DFT results

1. InGa5B2Sb8 in R3m: PET-OMat-S (machine-learned potential) volume 27.7 Å³ per atom
2. bct In: TM volume 25.0 Å³ per atom [experiment: volume 25.49 Å³/atom (diffraction)]
3. Fe2GaC in P-6m2: PET-OMat-S (machine-learned potential) shear modulus (Hill average) 77.78 GPa, Young's modulus (Hill average) 201.7 GPa, Poisson's ratio (Hill average) 0.297, longitudinal speed of sound in a polycrystal 5.989 km/s, transverse speed of sound in a polycrystal 3.221 km/s, elastic Debye temperature 485.7 K
4. L10 FeNi in P4/mmm, -2.4% uniaxial strain along [001]: WC net moment 1.60 μB per atom [experiment: unstrained FeNi (alloy, Fm-3m): saturation moment per atom 1.64 μB (magnetic induction)]
5. C46H26Br6N8O12 in P-1, at 2 GPa: HSE06+D3(BJ) calculated smallest direct gap 2.199 eV
6. ordered BaIn0.5Al0.5 in R3m: PET-OMat-S (machine-learned potential) elastic constant C44 0.97 GPa, Poisson's ratio (Hill average) 0.206
7. Cu2CoSn in R3m, at 2.5 GPa: DFT-PBEsol density of states within about 0.2 eV of the Fermi level 0.867 states/eV per atom, spin polarisation near the Fermi level -57.23 %, largest spin moment on one atom 1.321 μB
8. Mg2Co2Si in P4/mbm, with the lattice vectors of Mg2Co2Ge: PBEsol+SOC calculated band gap 0.00 eV
9. K2MgCoH6 in P-3m1: DFT-PBEsol elastic constant C33 113.0 GPa, elastic constant C44 10.81 GPa, Poisson's ratio (Hill average) 0.217, longitudinal speed of sound in a polycrystal 4.627 km/s, transverse speed of sound in a polycrystal 2.781 km/s, elastic Debye temperature 382.6 K
10. Y2FeC2 in C2/m, without spin polarization: DFT (r2SCAN) density of states within about 0.2 eV of the Fermi level 0.805 states/eV per atom
11. Ca2TeF2 in P-3m1, -1.5% (11-20) biaxial strain: hybrid DFT (HSE06) strain normal to the (11-20) plane 1.603 %
12. Gd4BiSbS4 in P4/mmm: hybrid DFT (HSE06) net moment 2.79 μB per atom
13. ordered Ge0.125Si0.875 in R-3m, +1.6% (0001) biaxial strain: SevenNet-l3i5 (machine-learned potential) volume 23.9 Å³ per atom
14. Fe2NiZnN in P4/mmm: PET-OMat-S (machine-learned potential) volume 10.9 Å³ per atom
15. Zn8Pb in I4/mmm: hybrid DFT (HSE06) calculated band gap 0.00 eV
16. Co2Sn3 in P-3m1: SevenNet-0 (machine-learned potential) lowest optical phonon at the zone centre (negative if imaginary) 81.62 cm⁻¹
17. omega-phase Ti, under uniaxial strain of +1% in the [0001] direction, other dimensions fixed: MEAM (force field) energy relative to the unstrained cell 0.580 meV/atom, uniaxial stress, positive in tension 1.383 GPa
18. SeS in P1: HSE06+D3 longest distance from Se to its first shell of neighbours 2.345 Å
19. Fe4Ir3Ni in I4/mmm: DFT-PBEsol (remark: not the ground state) net moment 1.14 μB per atom
20. Ca4N2HBr in R-3m: SCAN energy of formation -1.33 eV per atom
21. Ni4HfSi3 in Cmm2: DFT (r2SCAN) density of states within about 0.2 eV of the Fermi level 0.476 states/eV per atom
22. AsSe in P21/c, -2% [010] uniaxial strain: r2SCAN+D3(BJ) hole mass (harmonic mean over directions) 0.783 m_e
23. In3TeSeS2 in P-1, P-1-ordered, unlike-pair fraction 60%: PET-MAD-S 1.6 (machine-learned potential) energy relative to the P-1 order with 80% unlike pairs 0.499 meV/atom
24. ZrCrIr6 in P4/mmm, with the lattice vectors of VCrIr6: hybrid DFT (HSE06) calculated band gap 0.00 eV